Computed values

TiMo (Cmmm), +3% uniaxial strain along [001], other dimensions held by DFT-LDA => average nearest-neighbour interatomic distance 2.663 Å, shortest bond length from Ti to its first coordination sphere 2.663 Å, longest center-to-vertex distance in the Ti coordination polyhedron 3.159 Å
KNbO3 (P4mm), +2.4% uniaxial strain along [100], other dimensions held by hybrid DFT (HSE06) => calculated electronic band gap 2.82 eV
tetragonal γ-AlLiO$_{2}$, (001) in-plane biaxial strain of -0.8% by DFT (PBEsol) => unit cell dimension a 5.132 Å, unit cell dimension c 6.308 Å, ρ 2.636 g/cm^3, average nearest-neighbour interatomic distance 1.805 Å, shortest bond length from Li to its first coordination sphere 1.939 Å, longest center-to-vertex distance in the Li coordination polyhedron 2.035 Å; vs experiment: unstrained AlLiO2 (γ, P41212): density 2.55 g/cm³; unstrained AlLiO2 (γ-NaAlO2 type, P41212): a = 5.181, c = 6.309 Å
CaTaO3 (I4/mcm) by DFT (PBE) => ρ 7.042 g/cm^3, average nearest-neighbour interatomic distance 2.129 Å, unit cell dimension a 5.595 Å, unit cell dimension c 8.105 Å, average distance from the Ta site to its 6 nearest neighbors 2.030 Å
L12 Pd3Fe (Pm-3m), -1.2% biaxial strain in the (001) plane by WC => net spin moment 1.08 μB/atom; vs experiment: unstrained Pd3Fe (Pm-3m): saturation moment per atom 1.147 μB (experimental moment per unit cell)
ordered BiSbSe$_{0.5}$Te$_{2.5}$, two-dimensional (2D) nanosheet by RPBE => E$_{vac}$ − E$_{CBM}$ 4.29 eV
TaSe$_{2}$ (tantalum selenide), two-dimensional (2D) nanosheet, uniaxial strain ε$_{xx}$ = -3%, x ∥ shortest lattice vector by DFT (r2SCAN) => DOS near E$_{F}$ (about ±0.2 eV) 0.752 states/eV per atom
trigonal ordered Cd$_{0.5}$Hg$_{0.5}$Te (P3m1, no. 156) by PET-OMat-S (machine-learned potential) => volume per atom 36.7 Å^3/atom
Bi$_{3}$SbSe$_{6}$, two-dimensional (2D) nanosheet by PBE0@PBE => calculated E$_{g}$ (direct) 2.148 eV
monoclinic In$_{2}$GaAl$_{3}$As$_{6}$ (indium gallium aluminum arsenide) (Cm, no. 8), (010) in-plane biaxial strain of -1% by DFT (PBE) => effective mass of electrons 0.05 m_e
trigonal ordered In$_{0.5}$Al$_{0.5}$N (P3m1, no. 156), +1.5% axial strain in the [0001] direction by DFT (PBEsol) => mean lateral strain ε$_{lat}$ -0.368 %
CaCrMoO6 (P312) by DFT (PBEsol) => ρ 4.311 g/cm^3, average nearest-neighbour interatomic distance 1.949 Å, unit cell dimension a 5.043 Å, unit cell dimension c 4.966 Å, average distance from the Cr site to its 6 nearest neighbors 1.894 Å
K2Na3Ag3Se4 (Cm) by RPBE (remark: doubtful) => hole effective mass (harmonic mean over directions) 0.924 m_e
cubic Ba$_{2}$LaO$_{6}$P (Fm$\bar{3}$m, no. 225) by DFT (PBEsol) (remark: doubtful) => hole effective mass (harmonic mean over directions) 1.564 m_e
orthorhombic MgCrO$_{4}$ (magnesium chromium oxide) (Cmcm, no. 63), -1% axial strain in the [001] direction by DFT (PBEsol) => hole effective mass (harmonic mean over directions) 2.018 m_e, ΔE vs. the undeformed cell 0.431 meV per atom, longitudinal stress in uniaxial tension (+) or compression (−) -0.845 GPa
rhombohedral AgLi$_{7}$O$_{4}$ (silver lithium oxide) (R$\bar{3}$m, no. 166) by PBE+D3(BJ) (remark: doubtful: it includes the strain energy of another functional's geometry) => heat of formation -1.45 eV/atom